Computed values

Experimentally, unstrained BaO2 (I4/mmm) has a highest zone-centre phonon of 843 cm⁻¹ (powder, Raman). CaC2-type BaO$_{2}$ ((001) in-plane biaxial strain of -2.4%) was studied in SevenNet-0 (machine-learned potential) (remark: without LO-TO splitting), where its highest optical phonon frequency at Γ equals 858 cm-1. Within PBEsol, KZnSb (space group P-6m2, no. 187) ((0001) in-plane biaxial strain of +1.5%) (remark: without LO-TO splitting) is found to have a highest optical phonon frequency at Γ of 196 cm-1. TiAgAl$_{2}$ (space group P-6m2, no. 187) was studied in r2SCAN (remark: without LO-TO splitting), where its highest optical phonon frequency at Γ equals 334 cm-1. TaWTi$_{2}$ (space group F-43m, no. 216) was studied in r2SCAN (remark: doubtful; without LO-TO splitting), where its highest optical phonon frequency at Γ equals 253 cm-1. Within PET-MAD-S 1.6 (machine-learned potential), CrB-type NiB (+3% biaxial strain in (001), no Poisson relaxation) (remark: without LO-TO splitting) is found to have a highest optical phonon frequency at Γ of 702 cm-1. Within PBEsol, L10 AuCu (remark: without LO-TO splitting) is found to have a highest optical phonon frequency at Γ of 204 cm-1. As measured, CdO (Fm-3m) has a highest zone-centre phonon of 262 cm⁻¹ (rocksalt, infrared measurements). Within PBEsol, B1 CdO (remark: without LO-TO splitting) is found to have a highest optical phonon frequency at Γ of 254 cm-1. When KI (Fm-3m) is measured, the highest zone-centre phonon is 101 cm⁻¹ (film, far-infrared transmission). Within PBEsol, KI (space group Fm-3m) (at 3 GPa) (remark: without LO-TO splitting) is found to have a highest optical phonon frequency at Γ of 141 cm-1. silver subfluoride (Ag$_{2}$F) (space group P-3m1, no. 164) was studied in MACE-MPA-0 (machine-learned potential) (remark: without LO-TO splitting), where its highest optical phonon frequency at Γ equals 245 cm-1. CaZn$_{2}$P$_{2}$ (space group P-3m1, no. 164) was studied in PBEsol (remark: without LO-TO splitting), where its highest optical phonon frequency at Γ equals 298 cm-1. Within PET-OMAD-S (machine-learned potential), HgAl2Te4 (space group I-4) (remark: without LO-TO splitting) is found to have a highest optical phonon frequency at Γ of 330 cm-1. BaAgSF (space group P4/nmm, no. 129) was studied in PET-OMAD-S (machine-learned potential) (remark: without LO-TO splitting), where its highest optical phonon frequency at Γ equals 277 cm-1.